When Ca3Fe2Si3O12 [Ia-3d] is calculated with r²SCANh, the calculated bandgap is 3.42 eV.
We ran PBE+D3 on 2-MnP4 and found that its calculated bandgap is 0.48 eV. Experimentally, MnP4 (monoclinic 8-layer (8L), C2/c) has a band gap of 0.28 eV (single crystal, thermal gap, twice the resistivity activation energy, resistivity vs temperature).
We ran rVV10 on skutterudite CeRu4Sb12 and found that its calculated bandgap is 0.20 eV. Experiment gives it an optical gap of 0.05 eV (charge hybridization gap, metallic conduction, low temperature, optical conductivity).
When Ba3ThSe7 (barium thorium selenide) [Imm2] is calculated with r²SCAN0, the calculated bandgap is 2.78 eV.
We ran optB88-vdW on SrIn2As2 [P63/mmc] and found that its calculated bandgap is 0.00 eV.
We ran r²SCAN+D4 on zinc-blende InP [F-43m] and found that its calculated bandgap is 1.08 eV. When InP (F-43m) is measured, the band gap is 1.35 eV (sphalerite, at Γ).
We ran mBJ on half-Heusler MnNiSb [F-43m] (geometry: r2SCAN) and found that its calculated bandgap is 0.00 eV. In experiments on MnNiSb (F-43m), the band gap is 0 eV (C1_b half-Heusler, metallic, no gap).
We ran PBE0 on NaLiHSiB3O8 [P21/c] and found that its calculated bandgap is 7.89 eV.
We ran r²SCAN+U, corrected for spin-orbit coupling on NiTa2O6 (nickel tantalum oxide) [P42/mnm] and found that its calculated bandgap is 3.37 eV.
We ran G₀W₀@PBE on Rb3Sb2Br9 [P-3m1] (on the r2SCAN+rVV10 structure) and found that its calculated bandgap is 3.00 eV. When it is measured, the optical gap is 2.48 eV.
When MgS (magnesium sulfide) [F-43m] (geometry: r2SCAN) is calculated with G₀W₀@HSE06, the calculated bandgap is 5.71 eV.
When α-Cd3P2 is calculated with B3LYP, the calculated bandgap is 0.79 eV. When Cd3P2 (P42/nmc) is measured, the band gap is 0.5 eV.
We ran LC-ωPBE on LiBa4Ga5Se12 (lithium barium gallium selenide) [P-421c] (r2SCAN+rVV10 optimized structure) and found that its calculated bandgap is 7.65 eV.
We ran PBEsol on NaVSi2O6 pyroxene and found that its calculated bandgap is 0.00 eV.
We ran AM05 on Ba3GeS5 [Pnma] and found that its calculated bandgap is 2.12 eV. In the lab, it shows a band gap of 3.0 eV (orthorhombic, single crystal).
We ran rev-vdW-DF2 on MnPS3 [C2/m] and found that its calculated bandgap is 1.01 eV. In experiments on MnPS3 (C2/m), the optical gap is 2.94 eV (with localised transitions between d levels at lower energies, at 5 K).